First-principles data

1. tetragonal Ta2PtBe2 [P4/mbm], (201) face: DFT (r2SCAN) surface energy 3.03 J m⁻²
2. trigonal PbZr2O6 [P-31m]: B3LYP (remark: without LO-TO splitting) maximum zone-center phonon frequency (no LO-TO splitting) 647 cm⁻¹
3. rhombohedral CdIn4As4Se [R3m], (11-20) face: r²SCAN+rVV10 surface energy 0.65 J m⁻²
4. tetragonal Cd5TeS4 [I-4m2]: strained cells' levels (r²SCAN, without spin-orbit coupling) CBM deformation potential E_def 4.0 eV
5. tetragonal NiPdSn4 [P4/mmm], (112) face, spin polarisation off: DFT (r2SCAN) surface energy 0.66 J m⁻²
6. chalcopyrite silver aluminum telluride, (101) face: DFT (r2SCAN) surface energy 0.33 J m⁻²
7. Fe2CoAl [Immm]: DFT (r2SCAN) magnetic moment 1.61 μ_B/atom
8. wurtz-kesterite Ag2ZnSiS4, temperature: 300: DFT (PBEsol) lattice thermal conductivity along the most conductive direction at room temperature from the Boltzmann transport equation with PBEsol 0.87 W m⁻¹ K⁻¹, directionally averaged isotopically pure lattice thermal conductivity κ_lat at room temperature from the Boltzmann transport equation with the PBEsol functional 0.80 W m⁻¹ K⁻¹, 4ph share of the total scattering rate of heat-carrying phonons in a PBEsol phonon BTE calculation at room temperature 21.8 %, PBEsol BTE phonon MFP at 50% thermal conductivity accumulation at room temperature 36.0 nm, phonon thermal conductivity in the a direction at room temperature from the BTE with PBEsol force constants 0.87 W m⁻¹ K⁻¹, BTE-calculated LTC parallel to the b axis at room temperature using the PBEsol functional 0.76 W m⁻¹ K⁻¹
9. tetragonal Ba4SnSb [I4_1/amd]: r²SCAN+rVV10 spectral width of the transparent region above the lowest plasmon frequency 0.31 eV, width of the spectral range with hyperbolic behavior 0.00 eV, CIELAB chroma C*_ab 6, CIELAB lightness 64.8, a* 2, CIELAB b* -5
10. rhombohedral MnZrO3 [R3c], temperature: 300, grain: 20: r²SCAN+U four-phonon contribution to the total scattering rate of heat-carrying phonons at room temperature (BTE, r2SCAN+U) 8.0 %, MFP above which phonons contribute half of κ_L at room temperature from the Boltzmann transport equation with r²SCAN+U 46.9 nm
11. α-PbO2-type titanium dioxide: r²SCAN, at 300 K with vibrations vibrationally corrected r²SCAN volume at room temperature 10.32 Å3/atom [expt.: TiO2 (P42/mnm): volume = 10.41 Å³/atom (diffraction)]
12. monazite-type calcium selenate: DFT (r2SCAN) V/N 13.1 Å3/atom
13. orthorhombic BaZnOSe [Cmcm]: DFT (r2SCAN) rigidity modulus 35 GPa, Young's modulus of elasticity 88 GPa
14. trigonal WSeS (tungsten sulfoselenide) [P-3m1]: r²SCAN+rVV10 rigidity modulus 31 GPa, Young's modulus of elasticity 78 GPa
15. spinel nickel germanate: DFT (r2SCAN) density 6.07 g/cm3, energy relative to the most stable decomposition products -47 meV atom⁻¹, E_coh per atom 5.01 eV/atom
16. tetragonal LiBa2In7 [P-4m2], (111) face: r²SCAN+rVV10 electron work function 3.55 eV
17. inverse trirutile Mn2TeO6 [P4_2/mnm], gap: HSE06, wavelength: 365, thickness: 500: an independent-particle absorption spectrum (r²SCAN, shifted to HSE06's gap) calculated offset of the absorption edge above E_g 0.01 eV, birefringence value (Δn) at λ = 365 nm 0.906
18. CuInTe2 [I-42d]: an optimally tuned hybrid with spin-orbit coupling calculated E_g 0.89 eV [expt.: band gap = 0.95 eV]
19. rhombohedral NiMn2V3(PO4)6 [R3]: r²SCAN+U (remark: without scattering by spins) BTE-calculated LTC along the a axis at room temperature using r2SCAN+U 2.57 W m⁻¹ K⁻¹, b-axis κ_L at room temperature from the phonon BTE with r2SCAN+U 2.57 W m⁻¹ K⁻¹, κ_L along c at room temperature (r2SCAN+U, phonon BTE) 2.51 W m⁻¹ K⁻¹, largest principal value of the r2SCAN+U BTE lattice thermal conductivity tensor at room temperature 2.57 W m⁻¹ K⁻¹, orientation-averaged κ_ph at room temperature with all elements monoisotopic (Boltzmann transport, r2SCAN with a Hubbard U correction) 2.55 W m⁻¹ K⁻¹
20. Föppl-structure lithium peroxide: r²SCAN's bands fitted to HSE06's (with spin-orbit coupling) bandgap of the input band structure (HSE06 with SOC) 4.43 eV
21. orthorhombic Y2GaS [Cmcm], temperature: 300, grain: 1: Boltzmann equation in r²SCAN+rVV10 ⟨Γ/ω⟩ (phonon BTE, r2SCAN, 300 K) 1.16 %, relative coherence contribution to the lattice thermal conductivity at room temperature (BTE, r2SCAN) 1.14 %
22. AgCuCdSnSe4 [I-4]: hybrid DFT (HSE06) lattice thermal conductivity along the most conductive direction at room temperature from the Boltzmann transport equation with HSE06 2.12 W m⁻¹ K⁻¹
23. triclinic CuV2O6 (copper metavanadate) [P-1]: r²SCAN+U with independent particles and r²SCAN+U's gap, where absorption reaches 1 per μm (remark: by direct transitions alone, 0.16 eV above the indirect gap) photon energy at which the absorption coefficient reaches 1 μm⁻¹ 1.62 eV
24. monoclinic CdSnSbP [Cc]: Boltzmann equation in r²SCAN+rVV10 relative coherence contribution to the lattice thermal conductivity at room temperature (BTE, r2SCAN) 0.78 %, κ_ph anisotropy ratio (max/min, 300 K, r2SCAN-BTE) 1.14, lowest directional κ_L at room temperature (r2SCAN, phonon BTE) 5.86 W m⁻¹ K⁻¹, ⟨Γ/ω⟩ (phonon BTE, r2SCAN, 300 K) 1.10 %, κ_l,avg (300 K, phonon BTE, r2SCAN) 6.18 W m⁻¹ K⁻¹
25. Sr2Ga [Pnma], (101) surface: DFT (PBEsol) surface energy 0.56 J m⁻²
26. monoclinic Ta2NiAs [P2_1/m]: r²SCAN+rVV10 rigidity modulus 104 GPa, Young's modulus of elasticity 272 GPa
27. monoclinic PbCu2O2 [C2/c], temperature: 600, bands: hse06, carriers: holes, doping: 19: phonons at Γ and the response to a field (r²SCAN+U) static dielectric constant used in AMSET 13.9, effective polar-mode energy E_po 28 meV
28. orthorhombic SbAsSe3 [Pnma]: r²SCANh V/N 27.3 Å3/atom
29. Ta2Ge [Pnma]: Eliashberg theory (on r²SCAN's linear response, with PBEsol's spin-orbit correction) Sommerfeld coefficient γ (r2SCAN, SOC-corrected where applicable) 2.55 mJ/(mol K²), r2SCAN superconducting critical temperature from the anisotropic Eliashberg equations with any spin–orbit coupling (SOC) correction applied 0.0 K, electron-phonon coupling constant 0.28, superconducting critical temperature T_c from the isotropic Eliashberg equations 0.0 K, r2SCAN λ⟨ω²⟩ with spin-orbit correction where applied 81 meV², Allen-Dynes logarithmic average frequency ω_ln (r2SCAN, any SOC correction included) 14.6 meV [expt.: Ta2Ge (phase not stated): superconducting temperature = 1.6 K]
30. cubic Al2Si [Fm-3m]: DFT (r2SCAN) magnetic moment 0.00 μ_B/atom
31. monoclinic LuTaO4 (lutetium tantalate) [P2/c]: r²SCAN with independent particles and HSE06's gap, at 589 nm double refraction at 589 nm (if that is longer than the direct-gap wavelength) 0.088, index of refraction at λ = 589 nm (if hν is below the direct bandgap) 2.07
32. tetragonal Be2SnGeSb4 [I-4]: DFT (r2SCAN) incompressibility 55 GPa